Calculated properties

Q: What does r2SCAN meta-GGA give for U3Pd2Ga9 (space group Immm)?
A: The mass per unit volume is 9.88 g/cc, the energy above the convex hull of competing phases is 53 meV/atom, the cohesive energy (E_coh) is 4.04 eV per atom and the D(E_F) is 0.36 per eV per atom.

Task: estimate the r2SCANh result for BeZnGe2N4 (space group P-42m).
Answer: theoretical min. direct gap 3.45 eV, mass per unit volume 5.64 g/cc and energy above the convex hull of competing phases 68 meV/atom

Task: estimate the r2SCAN meta-GGA result for CaCs2Te2 (space group Ibam).
Answer: enthalpy of formation -1.50 eV per atom

Task: estimate the DFT (PBE) result for PtLi (space group P-6m2).
Answer: K_0 115 GPa

Task: estimate the HSE06 hybrid DFT result for MgCs2I4 (space group Fd-3m).
Answer: theoretical electronic band gap 4.15 eV

Task: estimate the r2SCAN meta-GGA result for orthorhombic cesium lead chloride (space group Pnma).
Answer: theoretical electronic band gap 2.82 eV

Task: estimate the DFT (PBE) result for LaFe3 (space group P63/mmc).
Answer: mass per unit volume 6.97 g/cc, energy above the convex hull of competing phases 121 meV/atom, cohesive energy (E_coh) 4.62 eV per atom and D(E_F) 1.23 per eV per atom

Q: What does the learned potential PET-MAD, at its own relaxed structure and not DFT's give for Nb4Ti4N (space group P42/mnm)?
A: The MLIP-optimized volume is 16.03 Å^3/atom, the ML-potential formation energy at its own relaxed geometry is -0.432 eV per atom and the MLIP E_hull (MLIP-relaxed structure) is 60 meV/atom.

Q: What does HSE06 hybrid DFT give for NbLaBa2O6 (space group P21/c)?
A: The theoretical min. direct gap is 4.68 eV.

Task: estimate the r2SCAN+U result for Li3Co2GaO6 (space group P-3m1).
Answer: mass per unit volume 5.12 g/cc and energy above the convex hull of competing phases 19 meV/atom

Task: estimate the r2SCAN+rVV10 result for CdAs2 (cadmium diarsenide) (space group I4122).
Answer: −ΔE_rxn for O2 uptake 4.68 eV per molecule and first-step gravimetric O2 capacity 12.2 %

Task: estimate the r2SCAN+rVV10 result for LiLuSiSe4 (space group Pmn21).
Answer: theoretical electronic band gap 1.33 eV

Task: estimate the r2SCAN meta-GGA result for Ni5O6 (space group C2/m).
Answer: enthalpy of formation -1.10 eV per atom

Task: estimate the r2SCAN+rVV10 result for NiMnLaP2 (space group P4/nmm).
Answer: mass per unit volume 6.08 g/cc, energy above the convex hull of competing phases 53 meV/atom, cohesive energy (E_coh) 5.01 eV per atom and D(E_F) 0.50 per eV per atom

Q: What does DFT (PBEsol) give for OsNaO3 (space group P21/m) (remark: the magnetic order is undecided)?
A: The magnetic moment is 0.00 μ_B/atom.

Q: What does r2SCAN meta-GGA give for Ag2Ba3O5 (space group Immm)?
A: The mass per unit volume is 6.67 g/cc, the energy above the convex hull of competing phases is 7 meV/atom, the cohesive energy (E_coh) is 4.47 eV per atom and the D(E_F) is 0.18 per eV per atom.

Q: What does r2SCAN meta-GGA give for NiLa3Sb6 (space group C2/m)?
A: The magnetic moment is 0.00 μ_B/atom.

Q: What does r2SCAN meta-GGA give for ordered Rb0.5K1.5O (space group P4/nmm)?
A: The mass per unit volume is 2.88 g/cc, the energy above the convex hull of competing phases is 7 meV/atom and the cohesive energy (E_coh) is 2.63 eV per atom.

Task: estimate the r2SCAN+rVV10 result for KAgO (space group I4/mmm).
Answer: V/N 21.4 Å^3/atom
Measurements on it find a volume of 22.40 Å³/atom (diffraction).

Q: What does r2SCAN meta-GGA give for MnNaHO (space group Cc)?
A: The enthalpy of formation is -1.06 eV per atom.

Q: What does DFT (PBE) give for Be5MgN4 (space group P2/m)?
A: The mass per unit volume is 2.85 g/cc, the energy above the convex hull of competing phases is 43 meV/atom and the cohesive energy (E_coh) is 5.13 eV per atom.

Q: What does r2SCAN+rVV10 give for ordered K1.5Li0.5S (space group R32)?
A: The V/N is 30.1 Å^3/atom.

Q: What does r2SCAN meta-GGA give for NaBiF6 (sodium hexafluorobismuthate) (space group R-3)?
A: The K_0 is 11 GPa.

Q: What does r2SCAN+rVV10 give for BiB3O6 (bismuth triborate) (space group C2)?
A: The mass per unit volume is 5.19 g/cc, the energy above the convex hull of competing phases is 37 meV/atom and the cohesive energy (E_coh) is 6.19 eV per atom.
Experiment gives it a density of 4.896 g/cm³.